First-principles data

r²SCAN gives Pb$_{4}$Sn$_{2}$Sb$_{2}$O$_{13}$ in Imm2 a volume per atom of 14.2 Å3/atom. r²SCAN predicts that La2FeIr3As4 in P-4m2 has a volume per atom of 18.8 Å3/atom. r²SCAN predicts that Sc2NiRh in Fm-3m has a volume per atom of 16.1 Å3/atom. Measurements on C8H5NO (P21/c) find an optical gap of 1.7 eV (film, UV-vis absorption edge). HSE gives C8H5NO in P21/c a calculated smallest valence-to-conduction band separation at the same k-point of 3.91 eV and a calculated E$_{g}$^SOC of 3.90 eV.